DFT results

F6HgPt (R-3m) / DFT (r2SCAN) / volume per atom 13 A^3/atom
Cr5K2O10 (C2/m) / r2SCAN+U / volume per atom 11 A^3/atom
uranyl metaborate (C2/c) / DFT (r2SCAN) / volume per atom 13 A^3/atom [measured: volume = 12.85 Å³/atom (diffraction)]
BiLiO2 (Fdd2) / r2SCAN+rVV10 / volume per atom 14 A^3/atom [measured: BiLiO2 (Ibam): volume = 14.51 Å³/atom (diffraction)]
GdCuSi (P63/mmc) / DFT-PBE / volume per atom 19 A^3/atom
Ti3O4 (Fd-3m) / DFT (r2SCAN) / volume per atom 11 A^3/atom
MgV2N4 (P-3m1) / r2SCAN+rVV10 / volume per atom 11 A^3/atom
Ge2SmZn2 (I4/mmm) / DFT-PBE / volume per atom 19 A^3/atom
beryllium hydride (P3221) / hybrid DFT (HSE06) / volume per atom 8 A^3/atom [measured: BeH2 (Ibam): volume = 8.09 Å³/atom (diffraction)]
RbCuF2 (Pa-3), no spin / DFT (r2SCAN) / volume per atom 21 A^3/atom
CrFeNiO4 (Imma) / DFT-PBE / volume per atom 10 A^3/atom
Ca2Lu2O5 (C2/m) / DFT (r2SCAN) / volume per atom 15 A^3/atom
Pr2Co3Si5 (Ibam) / DFT-PBE / volume per atom 16 A^3/atom
beta-indium monoselenide (P63/mmc) / rev-vdW-DF2 / volume per atom 30 A^3/atom
BBa2C3N3 (Cm) / DFT (r2SCAN) / volume per atom 19 A^3/atom
indium oxybromide (Pmmn) / optB86b-vdW / volume per atom 22 A^3/atom